DFT results

- monoclinic Pb₇Bi₄Se₁₃ (C2/m): B3LYP (remark: it relaxed far from the starting structure) average volume per atom 32 A^3/atom [expt.: volume = 28.43 Å³/atom (100 K, diffraction)]
- orthorhombic Rb₂CuCl₄ (Cmce): r2SCAN+rVV10, at 300 K with vibrations average volume per atom 28 A^3/atom [expt.: volume = 28.70 Å³/atom (diffraction)]
- tetragonal Fe₂As (P4/nmm): rVV10, Reuss's bound, as under hydrostatic pressure bulk modulus 127 GPa [expt.: bulk modulus = 168.6 GPa (high-pressure synchrotron X-ray diffraction)]
- orthorhombic Cs₂CuCl₄ (Pnma): HSE06+D3 Debye characteristic temperature 118 K
- orthorhombic CsDyCdSe₃ (Cmcm): rVV10 lattice parameter a 4.303 Å, unit cell dimension b 15.856 Å, cell length c 11.206 Å [expt.: a = 4.242, b = 15.827, c = 11.083 Å (153 K, diffraction, on the paper's own axes)]
- cubic GdPdBi (F4̄3m): r2SCAN+D4 calculated smallest direct gap 0.29 eV [expt.: band gap = 0.07 eV (polycrystal, thermal activation of resistivity above room temperature)]
- monoclinic K₂CuGa₃Se₆ (C2/c): rVV10 lattice parameter a 11.190 Å, unit cell dimension b 11.210 Å, cell length c 20.904 Å, unit cell parameter beta 97.74 °
- orthorhombic Cs₂SO₄ (Pnma): MS2 (remark: without LO-TO splitting) highest-frequency Γ mode without LO–TO splitting 1124 cm^-1
- triclinic ZnMoO₄ (P1̄): B3LYP static dielectric constant ε_0 9 [expt.: static permittivity = 8.67 (ceramic, microwave frequency)]
- monoclinic Tl₂Hg₃S₄ (C2/c), on the r2SCAN+rVV10 structure: r2SCANh calculated smallest direct gap 2.51 eV
- AlB2-type CrB₂: r2SCAN+D4 elastic tensor component C33 416 GPa, elastic tensor component C44 156 GPa, elastic tensor component C66 271 GPa [expt.: C33 = 343.3 GPa (single crystal, 300 K, rectangular parallelepiped resonance), C44 = 143.1 GPa (single crystal, 300 K, rectangular parallelepiped resonance), C66 = 233.2 GPa (single crystal, 300 K, rectangular parallelepiped resonance)]
- zabuyelite (Li₂CO₃): revPBE+D3 (remark: of the electrons alone, at long wavelengths) real part of the refractive index 1.55, birefringence magnitude 0.154 [expt.: refractive index = 1.43 (monoclinic, at 589 nm, lower of two listed values)]
- dhcp La (P6₃/mmc): revTPSS G_iso 17.0 GPa, Young's modulus of a randomly oriented polycrystal 41.8 GPa, Poisson coefficient ν in the isotropic approximation 0.228, elastic tensor component C11 50.6 GPa, elastic tensor component C12 18.3 GPa, elastic tensor component C13 8.9 GPa [expt.: shear modulus = 14.71 GPa, Young's modulus = 38.4 GPa (hexagonal, 298 K), Poisson's ratio = 0.28 (α, 298 K)]
- α-NbO₂ (I4₁/a): r2SCAN+D3 (remark: of the electrons alone, at long wavelengths) real part of the refractive index 3.14, birefringence magnitude 0.0443
- tetragonal La₁₀OSe₁₄ (I4₁/acd): r2SCAN0 lattice parameter a 15.972 Å, cell length c 21.119 Å [expt.: a = 15.888, c = 21.014 Å (153 K, diffraction)]
- cubic La₃Se₄ (I4̄3d): vdW-DF-cx P-wave velocity 4.18 km s⁻¹, transverse elastic wave velocity 2.22 km s⁻¹, Debye characteristic temperature 249 K [expt.: Debye temperature = 201 K (calorimetric, low-temperature heat capacity)]
- rhombohedral YFe₃ (R3̄m): vdW-DF-cx formation energy -0.1 eV/atom
- Heusler Pd₂HfAl: r2SCAN+rVV10 formation energy -0.8 eV/atom
- gray As (R3̄m): vdW-DF-cx average volume per atom 21 A^3/atom [expt.: volume = 21.52 Å³/atom (299 K, diffraction)]
- cubic CeRu₄P₁₂ (Im3̄): SCAN average volume per atom 15 A^3/atom
- Magnéli phase W₁₈O₄₉: PBE+D3 average volume per atom 13 A^3/atom [expt.: volume = 13.13 Å³/atom (diffraction)]
- rutile MgF₂ (P4₂/mnm): r²SCAN (remark: the highest polar mode's) frequency of the q = 0 transverse optical mode 461 cm^-1
- orthorhombic Cs₂ZnGe₃Te₈ (P2₁2₁2₁): GGA-PBE average volume per atom 40 A^3/atom [expt.: volume = 35.86 Å³/atom (293 K, diffraction)]
- Pb5S2I6 (C2/m): GGA-PBEsol calculated E_gap 1.7 eV [expt.: optical gap = 2.0 eV (single crystal, 298 K, approximate value, reflectance)]